First-principles data

Task: estimate the DFT (LDA) result for orthorhombic NiCu4Al7 (space group Pmmm).
Answer: density of states within about 0.4 eV of the Fermi level 0.322 states/eV per atom

Q: What does MACE-MPA-0 (machine-learned potential) give for tetragonal TlInBi2 (space group P4/mmm)?
A: The elastic constant C11 is 24.49 GPa, the elastic constant C12 is 32.39 GPa, the elastic constant C13 is 22.78 GPa, the elastic constant C33 is 38.66 GPa and the elastic constant C44 is 4.79 GPa.

Task: estimate the DFT (PBEsol) result for monoclinic BaLa2ZrO6 (space group P21/c) (-2% uniaxial strain parallel to [010]).
Answer: calculated band gap 2.34 eV

In experiments on unstrained WO3 (P21/c), the volume is 13.22 Å³/atom (diffraction).
Q: What does PBE+rVV10L give for cubic WO3 ((110)-plane biaxial strain: +0.8%)?
A: The volume is 14.2 Å³ per atom.